First-principles data

compound; symmetry; system; lab value; method; remark; result
ZnHgSeTe; R3m; -; -; SevenNet-0 (machine-learned potential); -; "shear modulus (Hill average) 11.79 GPa; Young's modulus (Hill average) 32.19 GPa; elastic constant C11 53.76 GPa; elastic constant C12 29.66 GPa; elastic constant C13 31.09 GPa; elastic constant C33 72.56 GPa"
HfZrSi2O8; No. 35; -; -; DFT-LDA; -; calculated band gap 2.73 eV
AlBN2; No. 115; sheared by +3.6% between the [100] and [001] axes; -; HSE06 hybrid DFT; -; calculated smallest direct gap 4.374 eV
CaS2; No. 139; -; -; DFT (PBE); -; volume 26.6 Å³ per atom
face-centered cubic Pt; -; under an applied pressure of 1.5 GPa; Pt (Fm-3m) at ambient pressure: volume 15.09 Å³/atom (diffraction); GFN1-xTB (tight binding); -; volume 17.2 Å³ per atom
Ge2N2O; No. 36; -; -; PBE+D3; -; hole mass (harmonic mean over directions) 1.519 m_e
WN; No. 186; biaxially strained by +4.5% in the (0001) plane; -; DFT-LDA; -; "density of states within about 0.2 eV of the Fermi level 0.755 states/eV per atom; mean Fermi velocity 3.515 10⁵ m/s"
HfO2; Pbcn; -; HfO2 (phase not stated): electronic permittivity 4 (from refractive index squared), refractive index 1.95 (infrared); DFT (PBEsol); -; "lowest optical phonon at the zone centre (negative if imaginary) 103.0 cm⁻¹; mean electronic relative permittivity 4.729; long-wavelength refractive index (mean over directions) 2.175"
FePtPdNi; No. 65; -; -; DFT (PBE); -; net moment 1.06 μB per atom
TaNbV4; F-43m; -; -; DFT (PBEsol); -; volume 14.7 Å³ per atom
MoSn3S7Te; R3m; -; -; SevenNet-0 (machine-learned potential); -; lowest optical phonon at the zone centre (negative if imaginary) 42.31 cm⁻¹
InGa3O6; No. 8; +2.4% [001] uniaxial strain; In0.5Ga1.5O3 (alloy, monoclinic beta-Ga2O3 type (dominant), C2/m): band gap 4.55 eV (film); HSE06@PBE; -; calculated band gap 3.18 eV
In5Al3N8; No. 12; -; -; SCAN; -; hole mass (harmonic mean over directions) 0.687 m_e
KSr2AsI2; No. 187; -; -; DFT (PBEsol); -; "density 4.061 g/cm³; mean distance to the nearest neighbour 3.281 Å; lattice constant a 4.494 Å; lattice constant c 12.70 Å; mean distance from the K site to its 6 nearest neighbours 3.462 Å"
TiCl3; -; sheet, on the lattice of AlCl3; -; DFT-LDA; -; calculated band gap 0.00 eV
YGaN2; No. 166; -; -; DFT (PBEsol); doubtful: it includes the strain energy of another functional's geometry; energy of formation -0.93 eV per atom
hexagonal-diamond Ge; P63/mmc; +1.5% biaxial strain in the (0001) plane, other dimensions held; -; DFT (PBE); -; "energy relative to the unstrained cell 4.628 meV/atom; mean in-plane stress, positive in tension 2.090 GPa"
PtCu; No. 221; -; -; DFT (PBEsol); -; volume 13.2 Å³ per atom
WMoS2Se2; No. 8; +0.8% [010] uniaxial strain; WMoS2Se2 (alloy, P63/mmc): optical gap 1.74 eV (nanostructure, UV-Vis absorbance); GW (G0W0@PBE); -; calculated band gap 1.16 eV
MgZnAsI; P3m1; -; -; SevenNet-0 (machine-learned potential); -; "shear modulus (Hill average) 6.90 GPa; Young's modulus (Hill average) 19.18 GPa; elastic constant C11 44.33 GPa; elastic constant C12 29.53 GPa; elastic constant C13 17.39 GPa; elastic constant C33 44.09 GPa"
Cs2RbI3; I4/mmm; +3% uniaxial strain along [001]; -; HSE06@PBE; -; calculated band gap 4.80 eV
RuPtCu2Al8; No. 21; biaxially strained by -0.75% in the (001) plane; -; r2SCAN meta-GGA; -; volume 15.0 Å³ per atom
Co2NiMn; No. 139; -; -; DFT (PBE); -; "mean Fermi velocity 2.129 10⁵ m/s; largest spin moment on one atom 2.926 μB"
Pt3NiSi4; No. 6; -1.5% biaxial (001) strain at constant perpendicular cell length; -; DFT (PBE); -; "mean distance to the nearest neighbour 2.375 Å; shortest distance from Ni to its first shell of neighbours 2.347 Å; longest distance from Ni to its first shell of neighbours 2.850 Å"